formula & space group & system & theory & remark & result & expt. \\
\hline
AgAuZr$_{2}$ & I4/mmm & In$_{\mathrm{Au}}$, 1 out of 8 & MACE-MPA-0 (machine-learned potential) & - & energy of substitution 0.3 eV & - \\
In$_{3}$Au$_{8}$La$_{3}$ & C2/m & - & WC & - & electronic DOS in a window of about ±0.4 eV centered on the Fermi energy 0.527 states/eV per atom & - \\
ZnKSb & P$\bar{6}$m2 & (11$\bar{2}$0) face, 11.2 Å thick & DFT-r2SCAN & - & surface formation energy 0.5 J/m^2 & - \\
Ga$_{9}$Ca$_{2}$Sr & R$\bar{3}$m & - & DFT-HSE06 & - & electronic DOS in a window of about ±0.4 eV centered on the Fermi energy 0.370 states/eV per atom & - \\
SnSiGe$_{2}$ & Cm & neutral Sn$_{\mathrm{Si}}$ (site 2 of 4), 32-atom cell, μ$_{i}$ = μ$_{i}$(pure element) & LAK & doubtful: it includes the strain energy of another functional's geometry & formation energy 0.4 eV & - \\
AlGa$_{2}$In$_{3}$N$_{6}$ & R3 & - & PET-OMAD-S (machine-learned potential) & - & elastic stiffness c44 57.73 GPa; isotropic Poisson ratio (VRH) 0.306; theoretical Vickers hardness (H$_{v}$, empirical model) 10.35 GPa & - \\
Pd$_{2}$Se$_{3}$ & Cmcm & free-standing 2D crystal, thickness of 3 layers & HSE06+D3 & - & computed direct gap E$_{g}$,dir 1.158 eV & - \\
LaScPt2Ge2 & P-3m1 & (10-10) surface, 7.6 Å film & DFT-r2SCAN & - & electronic DOS in a window of about ±0.2 eV centered on the Fermi energy 0.609 states/eV per atom & - \\
GaV$_{2}$ & - & thin film exposing the (110) face, t ≈ 11 Å, outermost Ga atoms replaced with Al & PBEsol+DMFT & - & computed band-gap energy 0.0 eV & - \\
α-stannous sulfide & - & - & evGW0@PBEsol & - & computed max. energy gap near E$_{F}$ 1.231 eV; computed electronic gap between occupied and empty levels 1.231 eV & band gap = 1.16 eV (orthorhombic (GeS-type, Pnma), single crystal, 20 K, x-polarised optical absorption) \\
Ru$_{2}$PtCuAl$_{2}$(100) & Cmmm & 8.3 Å slab & DFT (LDA) & doubtful: it includes the strain energy of another functional's geometry & surface formation energy 2.5 J/m^2 & - \\
PdBaP & P$\bar{6}$m2 & (11$\bar{2}$0) face, 4.2 Å thick & r2SCAN+SOC & doubtful & electronic DOS in a window of about ±0.2 eV centered on the Fermi energy 0.883 states/eV per atom & - \\